Simulation summary

## AgTi₂ (I4/mmm)
PET-OMAD-S (machine-learned potential) results
volume: 17 Å³ per atom

## rock-salt NaI
PBE results
longitudinal speed of sound in a polycrystal: 2.728 km/s
transverse speed of sound in a polycrystal: 1.535 km/s
elastic Debye temperature: 155.9 K
experimental value: longitudinal speed of sound = 2.72 km/s (298 K), transverse speed of sound = 1.518 km/s (NaCl structure, polycrystal, derived from elastic constants and density, VRH average), Debye temperature = 163 K (from elastic constants)

## NaCl-type KI
MS2 results
volume: 44 Å³ per atom
experimental value: volume = 44.09 Å³/atom (diffraction)

## zinc-blende BeTe, (001) in-plane biaxial strain of +1.6%, no out-of-plane cell relaxation
GW (G0W0 from PBE) results
calculated smallest direct gap: 4.603 eV
experimental value: unstrained BeTe (zinc blende, F-43m): smallest direct gap = 4.1 eV (300 K, optical reflection)

## AlGa₂PAs₂ (I-4m2)
PET-OMat-S (machine-learned potential) results
volume: 23 Å³ per atom

## Co₂RuNb (P4/mmm)
PBE results
density of states within about 0.2 eV of the Fermi level: 1.066 states/eV per atom
mean Fermi velocity: 3.220 10⁵ m/s

## TiTa2Al (P4/mmm)
r2SCAN results
volume: 17 Å³ per atom

## BPS4 (I-4)
PBEsol results
electron effective mass: 2.06 electron masses

## ZrHfSi₂O₈ (I-4m2)
LDA results
volume: 11 Å³ per atom

## AgLaSb₂ (P4/nmm)
PET-OMAD-S (machine-learned potential) results
remark: without LO-TO splitting
highest zone-center phonon: 151 cm⁻¹
experimental value: highest zone-centre phonon = 151 cm⁻¹ (single crystal, 295 K, Raman)

## B2 YMg
PBE results
density of states within about 0.2 eV of the Fermi level: 1.235 states/eV per atom
mean Fermi velocity: 2.936 10⁵ m/s

## Al₂Au (Fm-3m), at the lattice parameters of PtAl₂
PET-OMAD-S (machine-learned potential) results
bulk modulus: 136 GPa

## PdLi (P-6m2)
PBEsol results
phonon-limited resistivity at 300 K: 4 μΩ cm

## B₂AsSb (R3m), -3% strain applied along the [0001] axis
LDA results
electron effective mass: 0.31 electron masses

## Co₂RuTa (P4/mmm)
PET-OMAD-S (machine-learned potential) results
bulk modulus: 253 GPa

## TaNbMo2 (Fm-3m)
PBEsol results
density of states within about 0.2 eV of the Fermi level: 0.612 states/eV per atom
mean Fermi velocity: 7.670 10⁵ m/s
shear modulus (Hill average): 87.57 GPa
Young's modulus (Hill average): 234.3 GPa
elastic constant C11: 411.4 GPa
elastic constant C12: 155.8 GPa

## AlBNSb (R3m)
PBEsol results
density of states within about 0.2 eV of the Fermi level: 0.154 states/eV per atom
mean Fermi velocity: 5.287 10⁵ m/s
shear modulus (Hill average): 58.32 GPa
Young's modulus (Hill average): 149.8 GPa
elastic constant C11: 215.7 GPa
elastic constant C12: 66.94 GPa

## SrMg2Sb2 (P-3m1)
PET-OMAD-S (machine-learned potential) results
volume: 30 Å³ per atom
experimental value: volume = 29.96 Å³/atom (diffraction)

## GaAs, (111) in-plane biaxial strain of -4.5%, no out-of-plane cell relaxation
r²SCAN+rVV10 results
hole mass (harmonic mean over directions): 0.162 m_e
energy relative to the unstrained cell: 61.63 meV/atom
mean in-plane stress, positive in tension: -10.71 GPa
experimental value: unstrained GaAs (F-43m): hole mass = 0.51 m_e (density-of-states)

## KO₃Br (R3m), under biaxial strain of +3.6% in the (0001) plane
r2SCAN results
lattice constant a: 6.170 Å
density: 3.215 g/cm³
mean distance to the nearest neighbour: 1.927 Å
shortest distance from K to its first shell of neighbours: 2.941 Å
longest distance from K to its first shell of neighbours: 3.136 Å
strain normal to the (0001) plane: -4.227 %
experimental value: unstrained KO3Br (KO3Br type, R3m): a = 6.015, c = 8.142 Å; unstrained KO3Br (R3m): density = 3.27 g/cm³

## CdZnS2 (P-4m2)
PBEsol results
electron effective mass: 0.14 electron masses

## hcp Sn
PBEsol results
resistivity times mean free path, ρλ (along c): 6.590 10⁻¹⁶ Ω m²
energy relative to the β-tin structure: 25.33 meV/atom

## HT-CoLiO₂, under biaxial strain of -3% in the (10-10) plane
PBEsol results
remark: doubtful
lattice thermal conductivity along the c axis at 300 K: 10.55 W/(m K)
experimental value: unstrained CoLiO2 (R-3m): thermal conductivity = 4 W/(m K) (polycrystal, 280 K, steady-state)

## PdSe (P63/mmc)
PBE results
lowest optical phonon at the zone centre (negative if imaginary): 86.13 cm⁻¹